First-principles data

compound & symmetry & system & observed & method & remark & result \\
\hline
Mn$_{4}$Si$_{7}$ & P$\bar{4}$c2, no. 116 & interstitial N atom (N$_\text{i}$) & - & DFT (r2SCAN) & for that concentration alone, with the framework broken & N–host binding energy for a single guest atom -1.83 eV \\
Co$_{4}$RuAl & C2/m, no. 12 & - & - & DFT (r2SCAN) & - & maximum local magnetic moment 1.30 μ_B; μ$_{0M}$ 0.61 T \\
SrGaAlTe4 & P4/nbm & - & - & r2SCAN+rVV10 & - & crystal density 5.04 g/cm3; decomposition energy (negative if stable) 1 meV/atom; atomisation energy per atom 3.61 eV per atom \\
L11 NiCu & - & (01$\bar{1}$2) slab & - & RPBE & - & RPBE molecular adsorption energy of O$_{2}$ -0.97 eV \\
Ce$_{2}$CdSb$_{4}$ & P$\bar{4}$m2, no. 115 & - & - & r2SCAN+rVV10 & - & cell volume per atom 29 Å³ per atom \\
Fe$_{3}$Sn$_{7}$ & Im$\bar{3}$m, no. 229 & - & - & DFT (r2SCAN) & - & crystal density 7.90 g/cm3; decomposition energy (negative if stable) 228 meV/atom; atomisation energy per atom 3.45 eV per atom; density of states at the Fermi energy 0.62 per eV per atom \\
Ag$_{3}$Tl$_{3}$P$_{2}$ & R$\bar{3}$m, no. 166 & - & - & r2SCAN+rVV10 & with spin-orbit coupling & decomposition energy (negative if stable) 135 meV/atom \\
arsenopyrite-type RuSbTe & P21/c & - & band gap = 0.5 eV (thermal gap, from data above 500 K, resistivity vs temperature) & hybrid DFT (HSE06) & - & calculated lowest direct bandgap 1.28 eV; calculated band gap including spin-orbit coupling 1.08 eV \\
TiCo6Ge6 & P6/mmm & - & - & DFT (r2SCAN) & the magnetic order is undecided & maximum local magnetic moment 0.57 μ_B; μ$_{0M}$ 0.00 T; magnitude of the spin polarisation P at the Fermi energy 0.00 %; energy change from FM to the most stable non-FM ordering -2 meV per magnetic atom \\
EuMg$_{2}$Ag & Cmcm, no. 63 & - & - & DFT (r2SCAN) & - & crystal density 5.03 g/cm3; decomposition energy (negative if stable) -15 meV/atom; atomisation energy per atom 2.34 eV per atom; density of states at the Fermi energy 0.57 per eV per atom \\
CdZn$_{4}$TeSe$_{4}$ & I$\bar{4}$m2, no. 119 & - & - & r2SCAN+rVV10 & - & B$_{0}$ 61 GPa \\
BiSe$_{2}$ & C2/m, no. 12 & - & - & r2SCAN+rVV10 & - & crystal density 7.30 g/cm3; decomposition energy (negative if stable) 15 meV/atom; atomisation energy per atom 3.00 eV per atom \\
Cu$_{23}$Ag$_{17}$ & P1, no. 1 & interstitial F atom (F$_\text{i}$) & - & DFT (r2SCAN) & - & F–host binding energy for a single guest atom 1.70 eV; ΔV$_{rel}$(F_i) 14.1 Å³; F-induced change in net cell magnetic moment (one atom added) 0.00 μ_B \\
Pt$_{3}$Be$_{2}$Zn & P4/mmm, no. 123 & (001) slab & - & RPBE & - & RPBE adsorption energy of H -0.11 eV \\
ScHf$_{15}$Ti$_{16}$Al$_{16}$ & P$\bar{3}$m1, no. 164 & - & - & DFT (r2SCAN) & - & cell volume per atom 18 Å³ per atom \\
Ca$_{2}$Sn$_{3}$O$_{8}$ & R$\bar{3}$m, no. 166 & - & - & r2SCAN+rVV10 & - & enthalpy of formation -2.4 eV per atom \\
BeGeN$_{2}$ & Pna2$_{1}$, no. 33 & - & BeGeN2 (Pmc21): band gap = 4.9 eV (powder, diffuse reflectance) & DFT (r2SCAN) & - & calculated lowest direct bandgap 4.14 eV \\
Mn$_{2}$Te$_{3}$O$_{8}$ & C2/c, no. 15 & - & - & r2SCAN+rVV10 & - & B$_{0}$ 49 GPa \\
Bi2Sn2Te5 & P-3m1 & - & - & r2SCAN+rVV10 & - & elongation of the equilibrium crystal shape 1; particle flatness (Wulff model) 2.49; Wulff area fraction of the main facet family 54 %; Wulff-shape surface energy Σγ_hkl A$_{hkl}$/ΣA_hkl 0.28 J/m²; formation energy ΔE$_{f}$ for a 5 nm crystallite -0.190 eV per atom; equilibrium crystal shape (ECS) sphericity Ψ 0.80 \\
scheelite-type BaMoO$_{4}$ & - & - & volume = 16.67 Å³/atom (298 K, diffraction) & DFT (r2SCAN) & - & cell volume per atom 17 Å³ per atom \\
Si4SeS3 & P-1 & - & - & r2SCAN+D4 & - & area-normalized exfoliation energy 30.9 meV/Å^2; monolayer ionization potential 5.447 eV; 2D magnetization M$_{2D}$ of a freestanding layer 0 μB per nm²; calculated monolayer E$_{g}$,dir − E$_{g}$ 0.06 eV; calculated ΔE$_{g}$ (free-standing 1L − bulk) 1.51 eV \\
MoMn$_{3}$B$_{4}$ & Pm, no. 6 & (011) slab & - & DFT (r2SCAN) & - & surface energy σ 2.9 J/m² \\
Bi$_{6}$IrO$_{12}$ & R$\bar{3}$, no. 148 & - & - & DFT (r2SCAN) & - & particle flatness (Wulff model) 1; Wulff area fraction of the main facet family 74 %; formation energy ΔE$_{f}$ for a 5 nm crystallite -1.130 eV per atom \\
NbTe3 & Cmcm & - & - & rev-vdW-DF2 & - & cell volume per atom 26 Å³ per atom \\